Calculated properties

formula, symmetry, case, functional, remark, result, experiment
WMoO6, R3m, "+2% uniaxial strain along [0001], other dimensions held", HSE, -, average nearest-neighbor distance ⟨dNN⟩ 1.755 angstrom; distance from molybdenum to the closest atom in its first coordination shell 1.747 angstrom; longest center-to-vertex distance in the Mo coordination polyhedron 1.747 angstrom, -
Cu1 Rh2 Si2, No. 127, -, HSE, -, softest optical mode frequency at q = 0 (negative if unstable) 48.60 cm^-1, -
Ag2ZnCl4, I-42m, -, r²SCAN, -, volume 27.6 Å³ per atom, -
ordered Sc0.75Al0.25N, No. 12, (001) in-plane biaxial strain of +0.75%, r²SCAN, -, volume 10.8 Å³ per atom, -
RuPSe, P21/c, -, optPBE-vdW, -, volume 17.0 Å³ per atom, -
As1 Br2 Ca3 I1, No. 123, -, r2SCAN+D3(BJ)+SOC, -, volume 30.7 Å³ per atom, -
antiperovskite Sr3SnO, -, -, HSE, -, calculated bandgap energy 0.18 eV, -
Hf3 N6 Ti2 Zr1, No. 187, -, SCAN, doubtful: it includes the strain energy of another functional's geometry, E_form -1.82 eV/atom, -
Al1 As1 Ga1 In2 Sb3, No. 1, (001) in-plane biaxial strain of +2%, DFT-LDA, -, elastic strain energy 5.413 meV/atom; ⟨σ∥⟩ (tension positive) 1.422 GPa, -
Bi2 Ga3 In2 P3, No. 160, at the lattice parameters of In2Ga3As3Bi2, r²SCAN, -, softest optical mode frequency at q = 0 (negative if unstable) 24.86 cm^-1, -
Ba1 Pb2, No. 62, -, r²SCAN, doubtful: the gap is so narrow that the bands may be crossed or inverted, calculated bandgap energy 0.04 eV, -
Co1 Si3 Ta8, No. 89, -, PBEsol+DMFT, -, max. long-lived d moment (PM state) 0.175 μ_B; largest instantaneous d-electron local moment 1.470 μ_B; quasiparticle mass renormalization 1.049, -
As1 P1 V1, No. 12, -, GGA-PBEsol, without LO-TO splitting, top zone-centre optical mode 392 cm^-1, -
ordered Rb0.5Li0.5I, No. 63, -, rSCAN, -, volume 40.4 Å³ per atom, -
Ca2 N2 Zn1, No. 12, -, optB88-vdW, -, E_form -1.04 eV/atom, "Ca2 N2 Zn1 (I4/mmm): formation enthalpy -378.9 kJ/mol (powder, high-temperature oxide melt drop solution calorimetry)"
vacancy-ordered double perovskite Cs2RuBr6, -, -, GGA-PBEsol, -, volume 32.4 Å³ per atom, -
delta′-Ti2N, I41/amd, +1% biaxial strain in the (001) plane, GGA-PBEsol, -, calculated bandgap energy 0.00 eV, -
Al2 Si1 Zr1, No. 139, -, SevenNet-l3i5 (machine-learned potential), -, volume 17.0 Å³ per atom, -
At2 Ba1 Cd1 H2 O2, No. 8, -, HSE, -, calculated bandgap energy 2.83 eV, -
Cu5 Ni1 Sn2, No. 38, at the lattice parameters of AgCu5Sn2, r²SCAN, doubtful, density of states within about 0.2 eV of the Fermi energy 0.403 states/eV per atom, -
Cu1 Mg1 Pt6, No. 225, -, HSE, -, calculated bandgap energy 0.00 eV, -
Ge1 Se1 Sn1 Te1, No. 11, [010] axis strained uniaxially by +1%, DD-PBE0, "doubtful: the step to a band edge, which was taken from another method's bands, may not hold here", calculated lowest direct bandgap 0.668 eV, -
Cr1 Mg1 Ti2, No. 123, at the lattice parameters of MgTi2Mo, HSE, -, density of states within about 0.2 eV of the Fermi energy 0.448 states/eV per atom; average vF 2.048 10⁵ m/s, -
ordered Hf0.5Ti0.5Au, No. 99, "under biaxial strain of -2.25% in the (001) plane, other dimensions fixed", r²SCAN, without LO-TO splitting, top zone-centre optical mode 271 cm^-1, -